compound  symmetry  system  method  remark  volume per atom [Å³/atom]  lab value
Pb4GeSn3  P2  -  GGA-PBEsol  -  36.3  -
CaO6SrTiZr  P4/n  -  rigid-ion Morse (force field)  -  12.7  -
GaO3Sc  R3c  -  r2SCAN+D3(BJ)-ATM  -  10.5  -
ordered In0.25Ga0.75As  Amm2  -  SevenNet-0 (machine-learned potential)  -  25.2  -
L12 MnPt3  Pm-3m  spins ferromagnetic  optB88-vdW  -  15.2  MnPt3 (Pm-3m): volume = 14.83 Å³/atom (diffraction)
Ba2O6TiZr  P4/mmm  -  rigid-ion Morse (force field)  -  13.9  -
Al2NP  P3m1  -  MACE-MPA-0+D3(BJ) (machine-learned potential)  -  14.8  -
AuCuTe  Cmcm  -  GGA-PBE  doubtful: it relaxed to a cell whose proportions differ from the given one's by over 8%  23.9  -
ordered Hf0.5Zr0.5O2  Pc  under biaxial strain of -0.5% in the (001) plane  PET-OMAD-S+D3(BJ) (machine-learned potential)  -  10.8  -
GeC (germanium carbide)  P-6m2  -  GGA-PBE  -  11.3  -
B2NP  P3m1  -  r2SCAN meta-GGA  -  8.8  -
γ-N3Nb4  -  -  DFT-LDA  -  11.5  -
Co2Ni  P4/nmm  -  GGA-PBEsol  -  10.4  -
CuPt-ordered In0.5Ga0.5Sb  R3m  -  BLYP  -  35.7  -
CdFe3Sn  R3m  under biaxial strain of +1.5% in the (0001) plane  GGA-PBE  -  16.5  -
ordered Zr0.25Ti0.75Si  Pm  at 2 GPa  DFT-LDA  -  14.8  -
Hf2N4TiZr  Cmmm  at 8 GPa  GGA-PBEsol  -  10.7  -
C3Ge2Si4Zr  R3m  -  GGA-PBEsol  -  14.1  -
ordered Cd0.5Zn0.5Te  P3m1  -  RPBE  -  34.3  -
In2N4ScY  Pmm2  -  PET-OMat-S (machine-learned potential)  -  13.1  -
Co3MnNi3Pt  P-4m2  -  GGA-PBEsol  -  11.2  -
ordered W0.5Mo0.5Se2  P-6m2  -  DFT-LDA  -  19.4  -
Pb5S6Sn5Te4  Cm  under biaxial strain of +2.4% in the (100) plane  PET-OMAD-S (machine-learned potential)  -  29.1  -
Cl3Cs2HfI3  R3m  -  SevenNet-l3i5+D3(BJ) (machine-learned potential)  -  38.9  -
TiO  P-6m2  -  GFN1-xTB (tight binding)  -  10.3  TiO (Fm-3m): volume = 9.89 Å³/atom (diffraction)
Ta3Mo3C4  P3m1  +0.8% biaxial strain in the (0001) plane  PET-OMat-S (machine-learned potential)  -  12.4  -
ordered Hf0.2Zr0.8S2  R-3m  -  GGA-PBE  -  20.4  -
ordered Ge0.25Si0.75  R3m  -  GFN1-xTB (tight binding)  -  22.5  -
Cd5HgSe8Zn2  P3m1  -2% [0001] uniaxial strain  GGA-PBE  -  28.2  -
Hf2Se8TiZr  P-3m1  under biaxial strain of -2.4% in the (0001) plane  r2SCAN+D3(BJ)  -  23.5  -
β-cobalt metal  -  -  SevenNet-l3i5 (machine-learned potential)  -  10.9  volume = 11.13 Å³/atom (291 K, diffraction)
Mo3VS2Te6  Pmm2  +1.5% biaxial strain in the (010) plane  rev-vdW-DF2  -  24.1  -